Simulation summary

bcc Sn (space group Im-3m) was studied in r2SCAN meta-GGA, where its V/N equals 27.1 Å^3/atom. Measurements on Sn (I41/amd) find a volume of 27.06 Å³/atom (298 K, diffraction).
FeO (space group P4_2/mmc) was studied in PET-OMat-S (machine-learned potential) (remark: not the ground state), where its V/N equals 12.8 Å^3/atom. Measurements on FeO (R-3m) find a volume of 10.07 Å³/atom (8 K, diffraction).